Simulation summary

| Compound | Space group | System | Functional | T_N (linear response) [K] | measured |
|---|---|---|---|---|---|
| CsCoO2 | C2/c | transition: Néel | PBE+U linear response, Monte Carlo | 723 | CsCoO2 (Cmce): Néel temperature 423.7 K (by muon-spin relaxation) |
| K2MnCl5 | P4/mmm | transition: Néel | r2SCAN linear response, Monte Carlo | 96 | - |
| CoF3 | Cmmm | - | r2SCAN linear response, Monte Carlo | 607 | CoF3 (rhombohedral): Néel temperature 460 K (G-type) |
| Rb2MnCl5 | P4/mmm | - | r2SCAN linear response, Monte Carlo | 79 | - |
| KCoO2 | P4/nmm | - | r2SCAN linear response, Monte Carlo | 241 | - |
| KLaCuO2(CO3) | P4bm | - | r2SCAN linear response, Monte Carlo | 145 | - |
| cubic perovskite RbPdF3 | - | - | r2SCAN linear response, Monte Carlo | 789 | - |
| A-site-ordered perovskite TbCu3Fe4O12 | - | - | r2SCAN linear response, Monte Carlo | 606 | Néel temperature 240 K (A-site-ordered quadruple perovskite, coincides with Cu-Fe charge-transfer transition) |
| NaFeO2 | Pna21 | transition: Néel | r2SCAN linear response, Monte Carlo | 978 | Néel temperature 723 K (β, weak ferromagnetism sets in at same temperature) |
| AuRuF6 | P-1 | - | r2SCAN linear response, Monte Carlo | 127 | - |
| FeTe | Cmme | - | r2SCAN linear response, Monte Carlo | 789 | FeTe (phase not stated): Néel temperature 67 K (slightly off-stoichiometric, coincident structural transition) |
| CrSiO3 | Pmma | transition: Néel | r2SCAN linear response, Monte Carlo | 102 | - |
| TlPdF3 | Pm-3m | transition: Néel | r2SCAN linear response, Monte Carlo | 771 | - |
| RbFeTe2 | F222 | transition: Néel | r2SCAN+U linear response, Monte Carlo | 394 | - |
| AgFeSe2 | Pna21 | transition: Néel | r2SCAN linear response, Monte Carlo | 870 | - |
| KCoF4 | Cmcm | - | r2SCAN linear response, Monte Carlo | 216 | - |
| TiVO3 | R-3 | - | r2SCAN linear response, Monte Carlo | 495 | - |
| CuMnGaS3 | Cm | - | r2SCAN linear response, Monte Carlo | 42 | - |
| Ni2TeSe | P-6m2 | - | r2SCAN linear response, Monte Carlo | 504 | - |
| FeF3 | I4/mcm | - | r2SCAN linear response, Monte Carlo | 528 | FeF3 (R-3c): Néel temperature 365 K (approximate) |
| CuFeO(PO4) | C2/c | transition: Néel | r2SCAN linear response, Monte Carlo | 279 | - |
| CsFeS2 | I-42d | - | r2SCAN linear response, Monte Carlo | 1041 | - |
| LaAc3Fe4O12 | Pm | - | r2SCAN linear response, Monte Carlo | 694 | - |
| BaOs2O6 | Fm-3m | - | r2SCAN linear response, Monte Carlo | 809 | - |